First-principles data

- hexagonal YZrCu2Ge2 (P-6m2): PBEsol volume 17.2 Å³ per atom
- trigonal TaV4CN4 (P3m1): r²SCAN resistivity at 300 K 39.6 μΩ cm
- GaAl2N3 (I4/mmm): HSE06 calculated smallest direct gap 4.975 eV [experimental value: GaAl2N3 (alloy, P63mc): band gap = 4.87 eV (film, optical transmittance and reflectance)]
- monoclinic InAlB2N4 (Pm): PET-OMAD-S (machine-learned potential) bulk modulus 235 GPa
- CaC2-type barium peroxide, uniaxially strained by -0.75% along [110]: HSE06 (remark: doubtful: two programs disagree under PBEsol) lattice constant c 6.869 Å [experimental value: unstrained BaO2 (I4/mmm): a = 3.802, c = 6.779 Å (diffraction)]
- B5N3AsP (Amm2): BEEF-vdW density of states within about 0.4 eV of the Fermi level 0.134 states/eV per atom
- orthorhombic V2MoAl (Ama2): HSE06 energy of formation -0.23 eV per atom
- cubic ordered Ba0.25Ca0.75Te (Pm-3m): MACE-MPA-0 (machine-learned potential) volume 36.3 Å³ per atom
- monoclinic In2ScAsS3 (Cm): r²SCAN volume 28.7 Å³ per atom
- cubic CaAgRhH6 (F-43m), under uniaxial strain of +1.5% in the [001] direction, other dimensions fixed: HSE06 calculated band gap 3.37 eV
- cubic Ca6Ge2O (Fm-3m): PBEsol energy of formation -1.05 eV per atom
- ScAlN2 (P3m1): GW (G₀W₀@HSE06) calculated band gap 4.74 eV
- tetragonal BaMgAsBr (P4/nmm), (110) in-plane biaxial strain of -2%: HSE06 lowest optical phonon at the zone centre (negative if imaginary) 44.41 cm⁻¹
- YGaSe2 (R-3m): WC volume 25.6 Å³ per atom
- hexagonal ruthenium sesquisilicide (P63/mmc): PBEsol density 6.517 g/cm³, mean distance to the nearest neighbour 2.401 Å, lattice constant a 3.638 Å, lattice constant c 12.73 Å, mean distance from the Ru site to its 8 nearest neighbours 2.494 Å [experimental value: Ru2Si3 (Pbcn): density = 6.96 g/cm³ (300 K)]
- tetragonal V8Pt (I4/mmm): WC density of states within about 0.2 eV of the Fermi level 1.024 states/eV per atom
- rhombohedral calcium hexafluoroplumbate (R-3): HSE06 calculated band gap 4.77 eV
- FeGa2Te4 (P-42m): LDA (remark: not the ground state) net moment 0.56 μB per atom
- layered lithium niobite, uniaxially strained by -1% along [11-20]: PBEsol energy relative to the unstrained cell 1.226 meV/atom, uniaxial stress, positive in tension -4.201 GPa
- 1T-tantalum(IV) sulfide, (0001) in-plane biaxial strain of -1.2%: rVV10 calculated band gap 0.00 eV
- orthorhombic tantalum disilicide (Cmcm): HSE06 (remark: without LO-TO splitting) top optical phonon 446 cm⁻¹
- trigonal PtPdTe4 (P-3m1): WC (remark: doubtful: it includes the strain energy of another functional's geometry) energy of formation -0.38 eV per atom
- trigonal NbMoSeTe3 (P3m1), (0001) in-plane biaxial strain of -1.5%: rVV10 volume 25.5 Å³ per atom
- monoclinic CsZnAs (C2/m): PBEsol bulk modulus 21 GPa
- rhombohedral Mg2HgZn2Te5 (R3m): HSE06 calculated band gap 1.43 eV
- rhombohedral SrFeF6 (R-3): SOGGA11 (remark: doubtful) energy of formation -2.59 eV per atom
- hexagonal Zr2NTe (P63/mmc): r²SCAN volume 17.7 Å³ per atom
- cubic Nb4Rh4Bi3Sb (P-43m): optB88-vdW calculated band gap 0.00 eV
- purple gold (AuAl2): LDA density of states within about 0.2 eV of the Fermi level 0.301 states/eV per atom, mean Fermi velocity 10.96 10⁵ m/s
- orthorhombic PdIrGeSi (Cmmm): r²SCAN+SOC (remark: doubtful: it includes the strain energy of another functional's geometry) energy of formation -0.20 eV per atom
- orthorhombic Cu2CdGeS2Se2 (Fmm2), (001) in-plane biaxial strain of -3.6%: PET-OMAD-S (machine-learned potential) energy relative to the unstrained cell 13.50 meV/atom, mean in-plane stress, positive in tension -2.946 GPa
- cubic Ti2MoGa (Fm-3m): SCAN density of states within about 0.2 eV of the Fermi level 0.597 states/eV per atom, mean Fermi velocity 3.565 10⁵ m/s